First-principles data

When Zn<sub>5</sub>S<sub>3</sub>SeTe (C222, orthorhombic) is calculated with GGA-PBEsol, the volume is 21.4 Å3/atom.

When AuC<sub>6</sub> (P6/mmm, hexagonal) (under 6 GPa pressure) is calculated with GGA-PBEsol, the volume is 10.8 Å3/atom.

When In<sub>2</sub>Al<sub>3</sub>NP<sub>4</sub> (R3m, rhombohedral) is calculated with GFN1-xTB (tight binding), the volume is 21.8 Å3/atom.

We ran GGA-PBE on Zr<sub>2</sub>InS<sub>3</sub> (P-3m1, trigonal) ((10-10)-plane biaxial strain: +1.6%) and found that its density of electronic states g(E) within roughly 0.2 eV on either side of the Fermi level is 0.481 states/eV per atom, its energy relative to the unstrained structure is 2.609 meV/atom and its average in-plane stress (tensile positive) is 1.172 GPa.

We ran HSE06@PBE on ZrSiN<sub>2</sub>O (Cc, monoclinic) and found that its computed E<sub>g</sub> (direct) is 4.897 eV.

We ran LDA on Li<sub>3</sub>Zr<sub>2</sub>Ir<sub>3</sub>B (R3m, rhombohedral) and found that its density of electronic states g(E) within roughly 0.2 eV on either side of the Fermi level is 0.578 states/eV per atom.

We ran GGA-PBEsol on K<sub>2</sub>CuLaCl<sub>6</sub> (Fm-3m, cubic) (under 2 GPa pressure) and found that its volume is 26.5 Å3/atom.

We ran rev-vdW-DF2 on beta-H<sub>2</sub>NiO<sub>2</sub> and found that its volume is 7.6 Å3/atom. As measured, it has a volume of 7.80 Å³/atom (293 K, diffraction).

We ran B3LYP on ordered Sn<sub>0.5</sub>Si<sub>0.5</sub>O<sub>2</sub> (Cmmm, orthorhombic) (lattice parameters set to TiSiO<sub>4</sub> values) and found that its computed energy band gap is 5.74 eV.

We ran LDA on ordered Sn<sub>0.5</sub>Ge<sub>0.5</sub> (P6<sub>3</sub>mc, hexagonal) (uniaxial strain ∥ [0001]: -1.2%) and found that its frequency of the lowest Γ-point optical mode (negative values denote imaginary frequencies) is 39.04 cm⁻¹.

We ran rev-vdW-DF2 on SnGeSb<sub>4</sub>Te<sub>8</sub> (P2/m, monoclinic) (uniaxial strain ∥ [100]: +1.5%) and found that its cell length a is 7.634 angstrom, its cell parameter along the b axis is 4.313 angstrom, its unit-cell edge length c is 13.85 angstrom, its mass density is 6.286 g/cm^3, its mean nearest-neighbour distance is 3.036 angstrom and its shortest center-to-vertex distance in the Sb coordination polyhedron is 3.018 angstrom.

We ran LDA on half-Heusler PdMnSb (F-43m) and found that its volume is 18.5 Å3/atom. In the lab, it shows a volume of 20.16 Å³/atom (diffraction).